LaNbO4 (P-4m2); DFT (r2SCAN); ΔE_f: -3.12 eV atom⁻¹
Mo₂HfN₃ (P-6m2), -2.4% biaxial strain in the (0001) plane; DFT (r2SCAN); average volume per atom: 10.2 Å^3/atom
Au (I4/mmm); PET-OMat-S (machine-learned potential); VRH shear modulus G: 13.20 GPa; VRH Young's modulus: 38.37 GPa; elastic stiffness coefficient c11: 137.7 GPa; elastic stiffness coefficient c12: 136.9 GPa; elastic stiffness coefficient c13: 139.2 GPa; elastic stiffness coefficient c33: 147.3 GPa; vs experiment: Au (Fm-3m): shear modulus 27 GPa (approximate value); Au (fcc, Fm-3m): Young's modulus 80 GPa (298 K)
Be₂Hg₂S₃Se (P3m1); DFT (r2SCAN); electron effective mass m*: 0.15 m0
wurtzite GaAs; CHGNet 0.3.0 (machine-learned potential); average volume per atom: 23.9 Å^3/atom; vs experiment: GaAs (F-43m): volume 22.59 Å³/atom (diffraction)
Ru2Cl5Br (Amm2), -3% biaxial strain in the (001) plane; PBE+D3(BJ); density of states within about 0.2 eV of the Fermi energy: 0.645 states/eV per atom; ⟨σ_∥⟩ (tension positive): -2.599 GPa
ZnMgGeO₄ (I2₁2₁2₁); DFT-PBE; average volume per atom: 12.6 Å^3/atom
CuAu-I ordered InGaAs₂; PET-OMat-S (machine-learned potential); average volume per atom: 26.7 Å^3/atom